{"compound": "MgAl2S4 (magnesium thioaluminate)", "space_group": "R-3m", "method": "rev-vdW-DF2", "V/N [Å^3/atom]": 20.7, "measured": "MgAl2S4 (Pnma): volume = 19.10 Å³/atom (diffraction)"}
{"compound": "Mo2Tc2C3", "space_group": "P-6m2", "method": "r2SCAN meta-GGA", "mass density [g/cm^3]": 9.35, "formation energy with respect to competing phases [meV atom⁻¹]": 13, "cohesive energy [eV per atom]": 6.77, "D(E_F) [per eV per atom]": 0.25}
{"compound": "Li2AgAs", "space_group": "F-43m", "method": "r2SCAN+rVV10", "total magnetic moment per atom [μB/atom]": 0.00}
{"compound": "AgIn(CO3)2", "space_group": "P63/m", "method": "r2SCAN+rVV10", "formation energy per atom [eV per atom]": -1.41}
{"compound": "KCaF3 (potassium calcium fluoride)", "space_group": "Pnma", "method": "HSE06 hybrid DFT", "calculated E_g (direct) [eV]": 8.99, "measured": "band gap = 10.86 eV"}
{"compound": "Sr3SnO4(O2)", "space_group": "P21/c", "method": "r2SCAN meta-GGA", "total magnetic moment per atom [μB/atom]": 0.00}
{"compound": "NaBaB3O6", "space_group": "C2221", "method": "r2SCAN meta-GGA", "calculated E_gap [eV]": 5.24}
{"compound": "YBi2O6", "space_group": "I4/mmm", "method": "r2SCAN+rVV10", "formation energy per atom [eV per atom]": -1.78}
{"compound": "La3YIr2", "space_group": "R-3m", "method": "r2SCAN meta-GGA", "remark": "the magnetic order is undecided", "max. atomic moment [μB]": 0.03, "magnetization [T]": 0.04, "abs(P(E_F)) [%]": 5}
{"compound": "LiAlTe2", "space_group": "I-42d", "method": "r2SCAN meta-GGA", "mass density [g/cm^3]": 3.98, "formation energy with respect to competing phases [meV atom⁻¹]": -57, "cohesive energy [eV per atom]": 3.28}
{"compound": "Hf2In", "space_group": "P63/mmc", "method": "r2SCAN meta-GGA", "G [GPa]": 54, "tensile modulus [GPa]": 138}
{"compound": "Y5Ir4Ge10", "space_group": "P4/mbm", "system": "(101)-oriented surface", "method": "r2SCAN meta-GGA", "surface energy [J m-2]": 1.48}
{"compound": "Tl2In2SeS3", "space_group": "Fmm2", "method": "HSE06 hybrid DFT", "calculated E_g (direct) [eV]": 1.30, "calculated band gap with SOC [eV]": 1.08, "measured": "Tl2In2SeS3 (layered, TlInS2 structural analog, C2/c): smallest direct gap = 2.42 eV (300 K, optical transmission and reflection), band gap = 2.18 eV (300 K, optical transmission and reflection)"}
{"compound": "SnSi2N4", "space_group": "R-3", "method": "HSE06 hybrid DFT", "formation energy per atom [eV per atom]": -0.68}
{"compound": "HfGeSe3", "space_group": "R-3", "system": "(0001) surface", "method": "r2SCAN+rVV10", "surface energy [J m-2]": 0.23}
{"compound": "Ca3Pt2", "space_group": "P4/mbm", "system": "(201)-oriented surface", "method": "r2SCAN meta-GGA", "work function Φ [eV]": 3.15}
{"compound": "PbSnS2", "space_group": "Cm", "method": "vdW-DF3-opt2", "V/N [Å^3/atom]": 25.1}
{"compound": "TbGeSe3", "space_group": "P21/c", "system": "(001)-oriented surface", "method": "r2SCAN+D4", "surface energy [J m-2]": 0.44}
{"compound": "Ni7Ti9O24", "space_group": "R3", "method": "r2SCAN meta-GGA", "formation energy with respect to competing phases [meV atom⁻¹]": 44, "D(E_F) [per eV per atom]": 0.20}
{"compound": "HfFeSi", "space_group": "Pnma", "method": "r2SCAN meta-GGA", "max. atomic moment [μB]": 2.24, "magnetization [T]": 0.52, "abs(P(E_F)) [%]": 71}
{"compound": "LiMgInF6", "space_group": "P321", "method": "HSE06 hybrid DFT", "calculated E_gap [eV]": 7.67}
{"compound": "Ti7N8", "space_group": "R-3m", "method": "r2SCAN meta-GGA", "formation energy per atom [eV per atom]": -1.72}
{"compound": "Li8Sr3Ca3Si4N12", "space_group": "P2", "method": "r2SCAN meta-GGA", "V/N [Å^3/atom]": 11.7}
{"compound": "CaHg3O2", "space_group": "C2/m", "method": "r2SCAN meta-GGA", "average surface energy of the equilibrium crystal shape [J m-2]": 0.39, "percentage of total facet area from the dominant form in the equilibrium morphology [%]": 75, "particle flatness (Wulff model)": 1.08, "nanoparticle formation energy (size 5 nm) [eV per atom]": -1.142}